Q: What does DFT-PBE give for GaN (space group P63/mmc)?
A: The density is 5.939 g/cm³, the mean distance to the nearest neighbour is 1.919 Å, the lattice constant a is 3.323 Å, the lattice constant c is 4.895 Å and the mean distance from Ga to its 5 nearest neighbours is 2.130 Å.
Experiment gives GaN (wurtzite, P63mc) a density of 6.15 g/cm³.

Q: What does DFT-PBEsol give for Au2KNaO2Rb4 (space group P4/mmm) (superlattice with 2/2 periodicity)?
A: The calculated band gap is 0.30 eV.

Q: What does DFT-PBE give for AlGaIn2N4 (space group Pm) (superlattice with 2/2 periodicity)?
A: The calculated band gap is 0.74 eV.

Task: estimate the DFT-PBE result for Al2CoCu (space group P4/mmm).
Answer: volume 12.5 Å³ per atom

Task: estimate the DFT-PBEsol result for Co2NiPtGe2Si2 (space group P4mm) (2 + 2 superlattice).
Answer: calculated band gap 0.00 eV

Task: estimate the DFT-PBEsol result for InAlAsSb (space group Pmm2) (remark: doubtful: the gap is so narrow that the bands may be inverted).
Answer: mean electron mass 0.04 electron masses

Task: estimate the DFT-r2SCAN result for TiTaWVC2 (space group Pm) (2 + 2 superlattice).
Answer: energy of formation -0.57 eV per atom

Q: What does DFT-PBEsol give for AgNiPdSn (space group P4/nmm) (superlattice with 1/1 periodicity)?
A: The energy of formation is -0.25 eV per atom.

Q: What does optB88-vdW give for a sheet of PtNiSe2 (two layers, turned 180°, Se over Pt) (remark: doubtful)?
A: The work function is 5.13 eV.

Task: estimate the MACE-MPA-0 (machine-learned potential) result for strontium selenite (space group P21/m).
Answer: volume 16.2 Å³ per atom
Experimentally, it has a volume of 15.29 Å³/atom (295 K, diffraction).

Q: What does DFT (LDA) give for a 2D sheet of lead dichloride (parallel bilayer, Cl-on-Cl stacking)?
A: The ionization potential is 7.23 eV.

Task: estimate the GW (G₀W₀@PBE) result for AlBN2 (space group P3m1).
Answer: calculated band gap 5.57 eV